* SnLaO [P4/nmm]: HSE06 volume 23.3 A^3/atom
* FeNaI₄ [I4̄]: r2SCAN (remark: not the ground state) density 3.531 g/cm3, average nearest-neighbor distance 2.648 angstrom, mean bond length between the Na site and its 4 nearest neighbours 3.099 angstrom
* Cu4MnSe4 [I-42m]: PBEsol calculated energy gap 0.00 eV
* Ga₄PAs₂Sb [R3m]: r2SCAN-L (remark: doubtful: it includes the strain energy of another functional's geometry) E_f -0.34 eV atom⁻¹
* CdTiMg₂ [P4/mmm]: AM05 (remark: not the ground state) density of states N(E) averaged over approximately E_F ± 0.2 eV 0.978 states/eV per atom, average band velocity magnitude at E_F 2.988 10⁵ m/s, largest single-site spin moment (m_max) 0.000 μ_B
* trirutile zinc tantalate: TASK calculated energy gap 4.00 eV; vs lab value: ZnTa2O6 (Pbcn): band gap = 4.36 eV
* Bi2Ti4O11 [C2/m]: DD-r2SCANH calculated energy gap 3.88 eV; vs lab value: Bi2Ti4O11 (monoclinic, C2/c): optical gap = 3.24 eV (powder, UV-Vis diffuse reflectance)
* Cd₃MgSe₂S₂ [Cmm2]: WC E_f -0.79 eV atom⁻¹
* Al₃PAs₂ [Imm2], -1.5% biaxial strain in the (001) plane: HSE06 calculated energy gap 1.99 eV
* Mo₃TaW₂ [P4mm]: LDA calculated energy gap 0.00 eV
* Ga₂Cu₂S₃Se [Cm]: vdW-DF-C09 (remark: doubtful: the gap is so narrow that the bands may be inverted) average electron effective mass 0.06 m_0
* TiHf₅S₆ [P6̄2m]: PBEsol incompressibility 162 GPa
* TlNaS₅ [Cm]: r2SCAN (remark: without LO-TO splitting) highest optical phonon frequency at Γ 488 1/cm
* Be₂RbF₅ [C2], +4.5% shear strain between [010] and [100]: PBEsol0 calculated energy gap 10.29 eV
* MgSb₂O₆ (magnesium antimonate) [C2/m]: HSE06 calculated minimum direct band gap 3.313 eV, directionally averaged hole effective mass (harmonic mean) 3.976 m_0, modulus of rigidity (Hill average) 49.86 GPa, isotropic Young's modulus in the Voigt–Reuss–Hill (VRH) scheme 130.2 GPa, Poisson's ratio (Voigt–Reuss–Hill average) 0.305, polycrystalline longitudinal elastic wave velocity v_l 5.716 km/s; vs lab value: MgSb2O6 (P42/mnm): band gap = 4.05 eV (powder, UV-vis diffuse reflectance)
* GaAlAsSb [Pmm2], -1% biaxial strain in the (001) plane: AM05 calculated energy gap 0.24 eV